Compound  Space group  System  Theory  Remark  Result  measured
In4P2AsSb  P-4m2  -  PBEsol  -  volume 28 Å³ per atom  -
Hf2O  P-3m1  at the lattice parameters of Ti2O  r2SCAN  -  theoretical band gap 0.0 eV  -
LaPt2Cu2  P4/mmm  -  HISS  -  theoretical band gap 0.0 eV  -
Cd3ZnSe3Te  Pm  -  optPBE-vdW  -  lowest optical phonon at the zone centre (negative if imaginary) 29.18 cm⁻¹  -
InBiO4  P2/c  biaxially strained by +3% in the (001) plane  r²SCAN+SOC  doubtful: the gap is so narrow that the bands may be crossed or inverted  theoretical band gap 0.1 eV  -
ScInAl2N4  P-4m2  +2.4% biaxial (100) strain at constant perpendicular cell length  r2SCAN  -  theoretical band gap 2.0 eV  -
Hg3Bi2I2  P-1  -  r²SCAN+D3(BJ)  -  energy of formation -0.2 eV per atom  -
Ga4PSb3  P3m1  -  TASK  -  density of states within about 0.2 eV of the Fermi level 0.020 states/eV per atom  -
cubic perovskite BaSiO3  Pm-3m  -  MACE-MPA-0 (machine-learned potential)  without LO-TO splitting  top optical phonon 481 cm⁻¹  -
Mg2LaNbO6  R3  -  r2SCAN  -  theoretical smallest direct gap 4.168 eV  -
scheelite-type SrMoO4  I41/a  +4.5% biaxial strain in the (100) plane  HSE06  -  theoretical smallest direct gap 5.178 eV  -
Sr2MnSnO6  I4/m  biaxially strained by +2.4% in the (001) plane  HSE06  without LO-TO splitting  top optical phonon 786 cm⁻¹  -
MgYIr2Ga2  P-3m1  +2% biaxial strain in the (0001) plane, other dimensions held  HSE06  -  lowest optical phonon at the zone centre (negative if imaginary) 71.29 cm⁻¹  -
VFe4AlSn2  R-3m  -  PET-OMat-S (machine-learned potential)  -  bulk modulus 183 GPa  -
Ag2B2TeSe3  C2  -  SevenNet-l3i5 (machine-learned potential)  -  highest zone-centre vibration of the computed cell 561.9 cm⁻¹  -
Rb2LaScS4  P2/m  -  MACE-MPA-0 (machine-learned potential)  -  volume 28 Å³ per atom  -
CuAlTe2  Pm  external pressure of 1.5 GPa  r²SCAN+D3(BJ)  -  volume 25 Å³ per atom  -
NaIn2I3  Immm  -  r2SCAN  -  mean electron mass 0.40 electron masses  -
ScZnGa5  P4/mmm  -  r²SCAN+SOC  -  density of states within about 0.2 eV of the Fermi level 0.316 states/eV per atom  -
GeP  P-3m1  -  r²SCAN+rVV10  without LO-TO splitting  top optical phonon 378 cm⁻¹  GeP (C2/m): highest zone-centre phonon = 375 cm⁻¹ (single crystal, polarised Raman)
BaCaTe2  R3m  -  PET-MAD-S 1.6 (machine-learned potential)  -  mean lattice thermal conductivity at 300 K 3.068 W/(m K); lattice thermal conductivity across the c axis at 300 K 2.914 W/(m K); lattice thermal conductivity along the c axis at 300 K 3.377 W/(m K); mean lattice thermal conductivity at 300 K with a single isotope of each element 3.120 W/(m K)  -
Sc3Ni2Zn  P4/mmm  -  r2SCAN  without LO-TO splitting  top optical phonon 268 cm⁻¹  -
AsSb3Se4Te2  R3m  -  r²SCAN+rVV10  -  density 6.062 g/cm³; mean distance to the nearest neighbour 2.829 Å; lattice constant a 4.056 Å; lattice constant c 58.32 Å; mean distance from the As site to its 6 nearest neighbours 2.835 Å  -
Cu3Ga  Pm-3m  -  r2SCAN  -  density of states within about 0.4 eV of the Fermi level 0.284 states/eV per atom  -